DFT results

compound & space group & case & theory & remark & mean atomic volume [Å^3/atom] & experiment \\
\hline
Rb2PdAgF6 & Fm-3m & - & SevenNet-l3i5 (machine-learned potential) & - & 17.2 & - \\
η-AuSn$_{4}$ & Ccce, No. 68 & -1.6% uniaxial strain along [001] & GGA-PBEsol & - & 24.8 & unstrained AuSn4 (Aea2): volume 24.84 Å³/atom (diffraction) \\
Al1 Ir1 V6 & Pm-3, No. 200 & - & MS-B86bl & - & 13.5 & - \\
Ge1 Pd3 & I4/mcm, No. 140 & - & MS1 & - & 14.6 & - \\
ordered BaLaIn$_{0.5}$Ga$_{1.5}$Al$_{2}$ & I4mm, No. 107 & - & HSE & - & 27.5 & - \\
hexagonal mercury(II) oxide & - & - & GGA-PBEsol & - & 16.5 & HgO (Imm2): volume 16.13 Å³/atom (diffraction) \\
Ru3 Ta1 Ti2 & P4/mmm, No. 123 & - & LDA & - & 14.3 & - \\
Au1 Li1 Te1 & P6$_{3}$mc, No. 186 & - & HSE12s & - & 22.1 & - \\
indium monoxide & I4/mmm, No. 139 & - & r²SCAN & - & 18.3 & - \\
S2 Se2 Sn1 Ti1 & P1, No. 1 & - & rVV10 & doubtful: it relaxed to a cell whose proportions differ from the given one's by over 8% & 23.9 & - \\
Ca1 Ir1 Ni1 Si2 & I-4m2, No. 119 & - & LDA & - & 15.4 & - \\
Ca1 F6 Ni1 & R-3, No. 148 & +3% uniaxial strain along [1-100] & PET-MAD-S 1.6+D3(BJ) (machine-learned potential) & - & 12.9 & - \\